{"formula": "hafnium diselenide (HfSe2)", "sg": "Pnma", "xc": "r2SCANh", "calculated Eg (direct) [eV]": 0.984, "experiment": "HfSe2 (1T, P-3m1): smallest direct gap = 2.02 eV (reflectivity)"}
{"formula": "anatase titanium dioxide", "sg": "I41/amd", "case": "[001], [110] shear strain component = +2.25%", "xc": "vdW-DF-cx", "remark": "doubtful", "directional harmonic mean hole mass ⟨1/mh*⟩⁻¹ [m_e]": 1.411, "experiment": "unstrained TiO2 (anatase, I41/amd): hole mass = 0.8 m_e (298 K)"}
{"formula": "Hf3Mg5", "sg": "I4/mmm", "xc": "GGA-PBEsol", "cell volume per atom [Å³ per atom]": 21.2}
{"formula": "HfNi", "sg": "P31m", "xc": "DFT-LDA", "calculated band gap [eV]": 0.00}